{"compound": "Ti2MnIr2CoAl2", "space_group": "P-4m2", "system": "neutral Ti vacancy, 32-atom cell, from the pure elements", "method": "GGA-PBEsol", "formation energy [eV]": 4.10}
{"compound": "L12 PtNi3", "space_group": "Pm-3m", "system": "Re substituting for Pt, 1 in 8", "method": "GGA-PBEsol", "density of states within about 0.4 eV of the Fermi level [states/eV per atom]": 1.613, "spin polarisation near the Fermi level [%]": -26.99, "net spin moment of the cell [μB]": 10.47, "largest spin moment on one atom [μB]": 0.474}
{"compound": "TiV2Ru", "space_group": "F-43m", "system": "(110) surface, 10.6 Å film", "method": "HSE06", "work function [eV]": 4.54}
{"compound": "Fe3SnTa2", "space_group": "P63/mmc", "method": "r2SCAN+rVV10", "density of states within about 0.4 eV of the Fermi level [states/eV per atom]": 0.768, "spin polarisation near the Fermi level [%]": 42.05, "largest spin moment on one atom [μB]": 2.381}
{"compound": "Mo2ReSe8Ta", "space_group": "Pmm2", "system": "neutral V_Se (next to 1 Mo and 2 Ta), 24-atom simulation cell", "method": "rVV10", "density of states within about 0.4 eV of the Fermi level [states/eV per atom]": 0.429, "spin polarisation near the Fermi level [%]": 2.89, "net spin moment of the cell [μB]": 0.798, "largest spin moment on one atom [μB]": 0.218}
{"compound": "CoPdPt7", "space_group": "Fmm2", "method": "OFR2", "density of states within about 0.4 eV of the Fermi level [states/eV per atom]": 1.147, "spin polarisation near the Fermi level [%]": -13.11, "largest spin moment on one atom [μB]": 2.153}
{"compound": "Ga3Mn2", "space_group": "P4/m", "method": "r²SCAN", "density of states within about 0.2 eV of the Fermi level [states/eV per atom]": 0.435, "spin polarisation near the Fermi level [%]": -14.37, "largest spin moment on one atom [μB]": 3.356}
{"compound": "Ca2Cu2Ga", "space_group": "Immm", "system": "(100) surface, slab thickness = 6.3 Å", "method": "HSE06", "remark": "doubtful: it includes the strain energy of another functional's geometry", "surface energy [J/m2]": 0.85}
{"compound": "AgTi2", "space_group": "I4/mmm", "system": "(100) surface, slab thickness = 5.8 Å", "method": "LDA", "density of states within about 0.2 eV of the Fermi level [states/eV per atom]": 1.650}
{"compound": "CuRu", "system": "(11-20) slab, ~8 Å thick, outermost Ru replaced by Mn", "method": "LDA", "net magnetic moment [μB/atom]": 0.61}
{"compound": "Bi2Co2ScTa", "space_group": "Pmn21", "method": "GGA-PBEsol", "elastic Debye temperature [K]": 308.6}
{"compound": "O3SnSr", "space_group": "R-3c", "method": "PBEsol+D3(BJ)", "computed widest gap near the Fermi level [eV]": 1.869, "computed gap between filled and empty levels [eV]": 1.869, "experiment": "O3SnSr (Pnma): optical gap 3.88 eV (298 K, direct allowed, undoped sample, UV-visible absorption)"}
{"compound": "AlBGaN3", "space_group": "Cc", "system": "neutral V_B, 36-atom simulation cell", "method": "DD-r2SCANH", "remark": "doubtful: the cell, or its vacuum, may be too small for this result", "computed widest gap near the Fermi level [eV]": 2.138, "computed gap between filled and empty levels [eV]": 2.138, "net spin moment of the cell [μB]": 1, "largest spin moment on one atom [μB]": 0.618}
{"compound": "CaMo6Te6", "space_group": "P-6", "system": "neutral Te interstitial, 26-atom cell, from the pure elements", "method": "PET-OMat-S (machine-learned potential)", "formation energy [eV]": 1.77}
{"compound": "AsCSb2Zr4", "space_group": "P-3m1", "system": "(11-20) surface, slab thickness = 7.2 Å", "method": "r²SCAN", "mean distance to the nearest neighbour [Å]": 2.528, "distance between the film's outermost nuclei [Å]": 6.294, "shortest distance between two atoms [Å]": 2.192}
{"compound": "Au2Ni4Sn7", "space_group": "C2/m", "system": "(100) surface, slab thickness = 13.2 Å", "method": "r²SCAN", "work function [eV]": 4.55}
{"compound": "ordered In0.625Ga0.375Te", "space_group": "I4/mmm", "system": "neutral Ga_Te (next to 1 Ga and 5 In), 32-atom simulation cell", "method": "LDA", "density of states within about 0.4 eV of the Fermi level [states/eV per atom]": 0.395}
{"compound": "LiO", "space_group": "C2/m", "system": "Mg substituting for Li, 12.5% Mg", "method": "HSE06", "computed widest gap near the Fermi level [eV]": 2.877, "computed gap between filled and empty levels [eV]": 2.877, "net spin moment of the cell [μB]": 1, "largest spin moment on one atom [μB]": 0.501, "experiment": "undoped LiO (P63/mmc): optical gap 3.0 eV (powder, 295 K, UV/Vis diffuse reflectance)"}
{"compound": "Ir2Rh", "space_group": "I41/amd", "system": "(001) surface, slab thickness = 11.4 Å", "method": "optB88-vdW", "remark": "doubtful: it includes the strain energy of another functional's geometry", "surface energy [J/m2]": 2.91}
{"compound": "Li3Nb4O12Sr", "space_group": "Im-3", "system": "neutral V_Li, 40-atom simulation cell", "method": "GGA-PBEsol", "density of states within about 0.4 eV of the Fermi level [states/eV per atom]": 0.113}
{"compound": "Nb2Ru3Ti", "space_group": "P4/mmm", "system": "(110) surface, slab thickness = 10.7 Å", "method": "WC", "density of states within about 0.2 eV of the Fermi level [states/eV per atom]": 0.882}
{"compound": "B2 BaTe", "system": "neutral V_Te, 32-atom simulation cell, Ba-rich chemical potentials", "method": "TPSS", "remark": "doubtful: it includes the strain energy of another functional's geometry", "formation energy [eV]": -0.01}
{"compound": "BrSbSr2", "system": "(001) slab, roughly 10 Å in thickness, a {100} face of the cubic parent, outermost antimony substituted with bismuth", "method": "GGA-PBEsol", "ionization energy [eV]": 3.86}
{"compound": "CaIn4Zn", "system": "(110) slab, around 13 Å in thickness, indices relative to the ordered structure's axes, outermost Ca exchanged for Sr", "method": "HISS", "remark": "doubtful", "density of states within about 0.2 eV of the Fermi level [states/eV per atom]": 0.317}